Simulation summary

Formula	Space group	Case	measured	Theory	Remark	Result
Sr<sub>2</sub>BaBN<sub>3</sub>	P4/mmm	-	-	vdW-DF3-opt2	without LO-TO splitting	highest-frequency Γ mode without LO–TO splitting 1639 cm-1
Sr<sub>2</sub>ZnCuAs<sub>2</sub>	P-6m2	-	-	SCAN	-	density of states within about 0.2 eV of the Fermi energy 0.396 states/eV per atom
BaSiN<sub>2</sub>	I-42d	biaxial ε<sub>∥</sub> = +2.4%, (110) plane	unstrained BaSiN2 (Cmce): band gap 4.1 eV (powder, diffuse reflectance)	evGW0@r2SCAN	-	calculated minimum vertical band gap 3.816 eV
Pd<sub>3</sub>O<sub>8</sub>	R-3	-	-	PBEsol+SOC	-	density of states within about 0.4 eV of the Fermi energy 0.520 states/eV per atom
LaFe2Al	R-3m	-	-	HSE06 hybrid DFT	doubtful	modulus of rigidity (Hill average) 30.66 GPa; E<sub>Hill</sub> 78.63 GPa; elastic constant C<sub>11</sub> 143.0 GPa; elastic constant C<sub>12</sub> 33.43 GPa; elastic constant C<sub>13</sub> 28.33 GPa; elastic constant C<sub>33</sub> 89.45 GPa
Sr2PtAl2Ga	P-6m2	-	-	r2SCAN meta-GGA	-	ΔH<sub>f</sub> -0.66 eV per atom
Ti<sub>2</sub>MoS<sub>4</sub>Se<sub>2</sub>	P-6m2	-	-	HSE06+D3(BJ)	-	ΔH<sub>f</sub> -1.19 eV per atom
WTi<sub>4</sub>C<sub>5</sub>	P-6m2	-	-	DFT (PBEsol)	without LO-TO splitting	highest-frequency Γ mode without LO–TO splitting 712 cm-1